First-principles data

When GeGaAsTe [P3m1, trigonal] is calculated with rev-vdW-DF2 (remark: without LO-TO splitting), the top zone-centre optical mode is 280 cm-1. When Sc2YAl2N5 [R3m, rhombohedral] (+1.5% isotropic strain within the (0001) plane) is calculated with PET-OMat-S+D3(BJ) (machine-learned potential) (remark: without LO-TO splitting), the top zone-centre optical mode is 686 cm-1. We ran HSE06 hybrid DFT on AgMn2InTe4 [I-42m, tetragonal] (remark: without LO-TO splitting) and found that its top zone-centre optical mode is 184 cm-1. We ran PET-MAD-S 1.6 (machine-learned potential) on Nb2Pt [I4/mcm] (-1.6% biaxial strain in the (001) plane) (remark: without LO-TO splitting) and found that its top zone-centre optical mode is 263 cm-1. We ran GAM on InGa2P3 [I-4m2, tetragonal] (external pressure of 2 GPa) (remark: without LO-TO splitting) and found that its top zone-centre optical mode is 366 cm-1. We ran SOGGA on ordered LiMg0.5Hg0.5As [P-4m2, tetragonal] (remark: without LO-TO splitting) and found that its top zone-centre optical mode is 368 cm-1. When hafnium oxide [C2/m, monoclinic] is calculated with AM05 (remark: without LO-TO splitting), the top zone-centre optical mode is 790 cm-1. In experiments on HfO2 (P21/c), the highest zone-centre phonon is 773 cm⁻¹ (Raman scattering). We ran EAM (force field) on TaAg2 [Cmcm, orthorhombic] (remark: without LO-TO splitting) and found that its top zone-centre optical mode is 175 cm-1. When dicalcium silicate [Pbam, orthorhombic] is calculated with r2SCAN meta-GGA (remark: without LO-TO splitting), the top zone-centre optical mode is 881 cm-1. We ran HSE06 hybrid DFT on CaYSeS [R3m] (remark: without LO-TO splitting) and found that its top zone-centre optical mode is 277 cm-1. When vanadium tetraphosphide [C2/c, monoclinic] (-2.4% isotropic strain within the (100) plane) is calculated with DFT (PBEsol) (remark: without LO-TO splitting), the top zone-centre optical mode is 519 cm-1. We ran HSE06 hybrid DFT on Hf2WN3 [Immm, orthorhombic] (remark: without LO-TO splitting) and found that its top zone-centre optical mode is 569 cm-1. When indium sulfide [C2/m, monoclinic] (at the lattice parameters of Sn2S3) is calculated with rVV10 (remark: doubtful: it relaxed to a cell whose proportions differ from the given one's by over 8%; without LO-TO splitting), the top zone-centre optical mode is 262 cm-1. As measured, unstrained In2S3 (tetragonal defect spinel, I41/amd) has a highest zone-centre phonon of 367 cm⁻¹ (Raman scattering). When InAu2Bi [Pm, monoclinic] is calculated with DFT (PBEsol) (remark: without LO-TO splitting), the top zone-centre optical mode is 121 cm-1. We ran DFT (PBEsol) on Pd5AgSe [P4/mmm, tetragonal] (remark: without LO-TO splitting) and found that its top zone-centre optical mode is 219 cm-1. When Y2ZnIn [P4/mmm, tetragonal] (-2.4% [001] uniaxial strain) is calculated with HISS (remark: without LO-TO splitting), the top zone-centre optical mode is 170 cm-1.